First-principles data

Formula	Space group	System	measured	Theory	Remark	Result
Ta2Se	P4/nmm	N substituting for Se, 1 in 8	-	HSE12s	-	density of states within about 0.4 eV of the Fermi level 0.401 states/eV per atom
Ba2Cu3AgO4	#12	-	-	r²SCAN	-	hole mass (harmonic mean over directions) 1.052 m_e; median energy of the optical transitions 5.338 eV; energy of mixing from BaCu2O2 and BaAg2O2 in the I41/amd structure -3.380 meV/atom
TiMoS2Se2	#156	V_Ti⁰, 24 atoms per supercell	-	r²SCAN+D3(BJ)	doubtful: the cell, or its vacuum, may be too small for this result	density of states within about 0.4 eV of the Fermi level 0.065 states/eV per atom
kesterite Cu2ZnGeS4	I-4	Pd substituting for Zn, 1 in 5	undoped Cu2ZnGeS4 (I-4): band gap 2.25 eV (single crystal, spectroscopic ellipsometry at room temperature)	HSE	doubtful: a hybrid seldom loses a moment, so this one has probably kept a false state from its start	calculated widest gap near the Fermi level 1.165 eV; calculated gap between filled and empty levels 0.296 eV; net spin moment of the cell 0.000 μB; largest spin moment on one atom 0.009 μB
HfTi4Te10	#164	V_Te⁰ (site 5 of 5), 45 atoms per supercell	-	r²SCAN+D3(BJ)	-	density of states within about 0.4 eV of the Fermi level 0.514 states/eV per atom
Cu2GaAlS2Se2	C2	-	-	optPBE-vdW	-	calculated widest gap near the Fermi level 0.977 eV; calculated gap between filled and empty levels 0.977 eV
YbNi2Si2(100) surface	#139	7.8-Å-thick slab	-	HSE	doubtful: it includes the strain energy of another functional's geometry	surface energy 1.5 J/m²
CsRbSnBr6	F-43m	-	-	GGA-PBEsol	-	energy of formation -1.4 eV per atom
Ti2NbRh3	P4/mmm	(110) surface, 4.1 Å film	-	PET-MAD-S 1.6 (machine-learned potential)	-	surface energy 2.1 J/m²
Hg3S2Se(010) surface	#9	19.0-Å-thick slab	-	r²SCAN+D3(BJ)-ATM	-	surface energy 0.3 J/m²
Cd2Hg2SeTe3	Pm	-	-	PET-OMat-S (machine-learned potential)	-	bulk modulus 36 GPa
La3AgO6(110) surface	#10	6.4-Å-thick slab	-	GGA-PBEsol	-	electron affinity 4.1 eV